Simulation summary

SnGe (space group F-43m) by DFT-PBEsol (remark: without LO-TO splitting) => highest Γ-point phonon frequency 229 cm-1
AlSn (space group P-6m2), -3% uniaxial strain along [0001] by DFT-PBE (remark: without LO-TO splitting) => highest Γ-point phonon frequency 227 cm-1
Sr₂CaGa₃Sn₃H₃ (space group #146), using the Sr₂CaGa₃Ge₃H₃ cell parameters by DFT-r2SCAN (remark: without LO-TO splitting) => highest Γ-point phonon frequency 1343 cm-1
CdZnO₂ (space group #160), (11-20) biaxial strain, ε = -1% by DFT-PBE (remark: without LO-TO splitting) => highest Γ-point phonon frequency 520 cm-1
GaS, 2D sheet, strained +3% along both in-plane axes by DFT-r2SCAN (remark: without LO-TO splitting) => highest Γ-point phonon frequency 353 cm-1
wurtzite InSb by DFT-PBE (remark: without LO-TO splitting) => highest Γ-point phonon frequency 166 cm-1; vs measured: InSb (F-43m): highest zone-centre phonon = 184.8 cm⁻¹
ScAlN₂ (space group #123), [100] axis strained uniaxially by +2% by PET-OMat-S (machine-learned potential) (remark: without LO-TO splitting) => highest Γ-point phonon frequency 636 cm-1
TiTaAl₆ (space group #123) by DFT-PBEsol (remark: without LO-TO splitting) => highest Γ-point phonon frequency 356 cm-1
Cd₂SeTe (space group #156) by DFT (LDA) (remark: without LO-TO splitting) => highest Γ-point phonon frequency 183 cm-1
LaHgAl₃ (space group #107) by SevenNet-0 (machine-learned potential) (remark: without LO-TO splitting) => highest Γ-point phonon frequency 328 cm-1
ZrSiS (space group #129), (001) biaxial strain, ε = -1% by DFT (LDA) (remark: without LO-TO splitting) => highest Γ-point phonon frequency 392 cm-1; vs measured: unstrained ZrSiS (tetragonal PbFCl-type, P4/nmm): highest zone-centre phonon = 347 cm⁻¹ (single crystal, 300 K, Raman spectroscopy)
KCdBi (space group #129), using the KMgBi cell parameters by SevenNet-0 (machine-learned potential) (remark: without LO-TO splitting) => highest Γ-point phonon frequency 103 cm-1
chalcopyrite AgAlTe₂, [100] axis strained uniaxially by +3% by DFT-r2SCAN (remark: without LO-TO splitting) => highest Γ-point phonon frequency 312 cm-1
rock-salt NbC, (001) biaxial strain, ε = +0.8% by PET-MAD-S 1.6 (machine-learned potential) (remark: without LO-TO splitting) => highest Γ-point phonon frequency 430 cm-1; vs measured: unstrained NbC (Fm-3m): zone-centre TO phonon = 17 THz (zone-centre optical mode, TO and LO not distinguished)
Bi₂RuCoO₆ (space group #123) by SevenNet-0 (machine-learned potential) (remark: without LO-TO splitting) => highest Γ-point phonon frequency 600 cm-1
Ru3Co5Si8 (space group Cm) by MACE-MPA-0 (machine-learned potential) (remark: without LO-TO splitting) => highest Γ-point phonon frequency 391 cm-1
ZrTiS₄ (space group #13) by PET-OMat-S (machine-learned potential) (remark: without LO-TO splitting) => highest Γ-point phonon frequency 397 cm-1
YSc₂N₃ (space group #164) by DFT-PBEsol (remark: without LO-TO splitting) => highest Γ-point phonon frequency 616 cm-1
BaAl₂ZrO₆ (space group #155) by MACE-MPA-0+D3(BJ) (machine-learned potential) (remark: without LO-TO splitting) => highest Γ-point phonon frequency 749 cm-1
WMoO₆ (space group #123) by PET-OMat-S (machine-learned potential) (remark: without LO-TO splitting) => highest Γ-point phonon frequency 910 cm-1
hcp Au (space group #194), (11-20) plane strained biaxially by +1%, remaining dimensions unchanged by DFT-PBE (remark: without LO-TO splitting) => highest Γ-point phonon frequency 122 cm-1
CoNiSiS₄ (space group #8) by MACE-MPA-0 (machine-learned potential) (remark: without LO-TO splitting) => highest Γ-point phonon frequency 353 cm-1
FeSeS (space group Pmn21), +2.4% biaxial strain in the (100) plane by DFT-PBE (remark: without LO-TO splitting) => highest Γ-point phonon frequency 363 cm-1
In₂GaSb₃ (space group #156) by MACE-MPA-0 (machine-learned potential) (remark: without LO-TO splitting) => highest Γ-point phonon frequency 191 cm-1
ScBiSe₂Te (space group #160) by PET-OMat-S+D3(BJ) (machine-learned potential) (remark: without LO-TO splitting) => highest Γ-point phonon frequency 251 cm-1
InScO₃ (space group #160) by DFT-PBEsol (remark: without LO-TO splitting) => highest Γ-point phonon frequency 597 cm-1
Ca₂ZrTiO₆ (space group #87) by SevenNet-l3i5 (machine-learned potential) (remark: without LO-TO splitting) => highest Γ-point phonon frequency 806 cm-1
TlPbI₃ (space group #221), 4 GPa by MS2 (remark: without LO-TO splitting) => highest Γ-point phonon frequency 140 cm-1
CuAl₂ (space group #164) by PET-OMat-S (machine-learned potential) (remark: without LO-TO splitting) => highest Γ-point phonon frequency 340 cm-1
HfPN₃ (space group #38) by DFT-PBEsol (remark: without LO-TO splitting) => highest Γ-point phonon frequency 1101 cm-1
SrPbTi₂O₆ (space group #121) by MACE-MPA-0 (machine-learned potential) (remark: without LO-TO splitting) => highest Γ-point phonon frequency 773 cm-1
Ga₆AlP₃As₄ (space group #160) by SevenNet-l3i5 (machine-learned potential) (remark: without LO-TO splitting) => highest Γ-point phonon frequency 351 cm-1